First-principles data

According to GGA-PBEsol, the (110) surface of AgLiCl2 (No. 123) (13.3 Å slab) has an ionization potential (IP) of 4.8 eV.
Measurements on SnSe (orthorhombic (GeS-type, Pnma)) find an electron affinity of 4.03 eV ((100) face, photoemission plus optical absorption). According to rev-vdW-DF2, a 2D sheet of α-SnSe (No. 62) (N = 4 layers) has a conduction band minimum below the vacuum level of 3.9 eV.
In the lab, MoSe1.5Te0.5 (alloy, P63/mmc) shows an optical gap of 1.42 eV (1 layer, photoluminescence peak). According to HSE06@PBE, V_Se^{×} (site 3 of 3) in ordered MoSe1.5Te0.5 (No. 156) (supercell size: 24 atoms) has a calculated largest gap near EF of 0.574 eV and a calculated energy gap between occupied and unoccupied states of 0.574 eV.
According to PW91, the (100) surface of alpha-WP2 (14.8 Å slab) has an E_vac − EF of 4.5 eV.
At the GGA-PBE level, the (001) surface of face-centered cubic Au (4.2 Å slab) shows an average distance from each atom to its closest neighbor of 2.903 Å, a z_max − z_min of the slab's atomic positions of 2.029 Å and a minimum interatomic distance of 2.903 Å.
According to GGA-PBE, a neutral O interstitial in TaNbCN (Pmm2) (32-atom cell) has a density of states within about 0.4 eV of the Fermi energy of 0.449 states/eV per atom.
At the PET-MAD-S 1.6 (machine-learned potential) level, As_Ga^{×} in ordered Ga0.25Al0.75As0.75Sb0.25 (No. 160) (pure-element reservoirs, 32-atom supercell) shows an energy of formation of 1.8 eV.
At the LDA level, ordered Mg0.5Zn0.5S (No. 115) shows a calculated bandgap energy of 2.4 eV.
According to GGA-PBE, ordered Al0.5Ga0.5N (No. 8) has a formation energy per atom of -0.9 eV atom⁻¹.
According to GGA-PBEsol, Y_Hf in Fe2MoHfSb2 (No. 160) (1 out of 4) has an a-axis length of 4.202 Å, a length of lattice vector c of 20.52 Å, an average distance from the dopant site to its 10 nearest neighbors of 2.880 Å and a change in average atomic volume of 1.624 %.
According to GGA-PBE, RuSc (No. 166) has a density of states within about 0.4 eV of the Fermi energy of 0.889 states/eV per atom, an orientationally averaged unscreened plasma frequency of 7.348 eV, an ωp (basal plane) of 7.344 eV, an intraband plasma frequency ωp (E ∥ c) of 7.357 eV, a bulk resistivity × MFP, directional mean of 6.353 10⁻¹⁶ Ω m² and a (ρλ)_ab of 6.364 10⁻¹⁶ Ω m².
When undoped ZnGeN2 (beta-NaFeO2-type orthorhombic, Pna21) is measured, the band gap is 3.4 eV (powder, UV-vis diffuse reflectance). At the HSE level, V_Zn^{×} in ZnGeN2 (No. 166) (supercell size: 28 atoms) shows a calculated largest gap near EF of 2.052 eV, a calculated energy gap between occupied and unoccupied states of 0.000 eV, a total spin magnetic moment of the cell of 1.996 μ_B and a largest on-site spin moment of 0.123 μ_B.
According to PBE0@PBE, ordered Sn0.5Si0.5SSe (No. 1) has a calculated bandgap energy of 3.3 eV.
At the r2SCAN+rVV10 level, the (110) surface of CoRu (P4/mmm) (3.6 Å film) shows a density of states within about 0.2 eV of the Fermi energy of 1.014 states/eV per atom and a spin polarization near EF of 10.69 %.
According to PBEsol+D3, O_N in GaAl2BNP3 (No. 38) (1 out of 4) (remark: doubtful: it includes the strain energy of another functional's geometry) has a substitution energy of -1.7 eV.
According to GGA-PBE, a neutral N interstitial in Ga2Al2N3As (Cm) (32-atom cell) has a density of states within about 0.4 eV of the Fermi energy of 0.108 states/eV per atom.